Task: estimate the hybrid DFT (HSE06) result for Cu2SiO3 in P6/mmm.
Answer: formation energy -1.65 eV/atom

Task: estimate the r²SCANh result for orthorhombic CaGeO3 perovskite.
Answer: formation energy -2.48 eV/atom
In the lab, CaGeO3 (P-1) shows a formation enthalpy of -1280 kJ/mol (298 K, thermochemical tables).

Task: estimate the r²SCAN+rVV10 result for Bi4CsSnTi3 in P6/mmm.
Answer: formation energy -0.39 eV/atom

Q: What does DFT (r2SCAN) give for AlCo4Mn3 in I4/mmm?
A: The formation energy is -0.23 eV/atom.

Q: What does HSEsol give for Al2Se5Zn2 in Cc?
A: The formation energy is -0.94 eV/atom.

Task: estimate the r²SCANh result for AgBa23O48TcW7 in F-43m.
Answer: formation energy -2.72 eV/atom

Q: What does hybrid DFT (HSE06) give for CsTlMgSnO4 in P4/nmm?
A: The formation energy is -1.50 eV/atom.

Task: estimate the DFT (r2SCAN) result for ReTa3 in Immm.
Answer: formation energy -0.29 eV/atom

Task: estimate the DFT (r2SCAN) result for GePt2SiTi2 in P-4m2.
Answer: formation energy -1.02 eV/atom

Task: estimate the DFT (r2SCAN) result for GeY in Pnma.
Answer: formation energy -0.98 eV/atom

Task: estimate the DFT (r2SCAN) result for VSiAs in P4/nmm.
Answer: formation energy -0.46 eV/atom

Task: estimate the r²SCAN+rVV10 result for Bi2Sn3Se6 in R-3m.
Answer: formation energy -0.44 eV/atom

Task: estimate the DFT (r2SCAN) result for fcc Hg.
Answer: formation energy 0.01 eV/atom

Q: What does DFT (r2SCAN) give for CHf2N2Zr in Immm?
A: The formation energy is -1.68 eV/atom.

Task: estimate the DFT (r2SCAN) result for Ta3Ga2Si4 in Fddd.
Answer: formation energy -0.37 eV/atom

Task: estimate the DFT (r2SCAN) result for ordered Zr0.5Ti0.5Ni3 in P63/mmc.
Answer: formation energy -0.42 eV/atom

Task: estimate the r²SCANh result for Y3FeO6 in Cmc21.
Answer: formation energy -3.39 eV/atom

Task: estimate the DFT (r2SCAN) result for Mn2FeAl in Imm2.
Answer: formation energy -0.16 eV/atom

Q: What does r²SCAN+rVV10 give for Ni3GeBi in P-6m2?
A: The formation energy is -0.10 eV/atom.

Q: What does HSE06+D3 give for ClGaO in Pca21?
A: The formation energy is -1.70 eV/atom.

Task: estimate the r²SCAN+rVV10 result for BMgO4Sc in Pnma.
Answer: formation energy -3.28 eV/atom

Task: estimate the DFT (r2SCAN) result for Sr2SeS in R-3m.
Answer: formation energy -2.42 eV/atom

Q: What does r²SCAN+rVV10 give for Bi9Ca4CdO30Sb in P312?
A: The formation energy is -1.49 eV/atom.

Q: What does DFT (r2SCAN) give for CaO2 in C2/c (treated as non-magnetic)?
A: The formation energy is -2.16 eV/atom.
Experimentally, CaO2 (I4/mmm) has a formation enthalpy of -652.7 kJ/mol (298 K).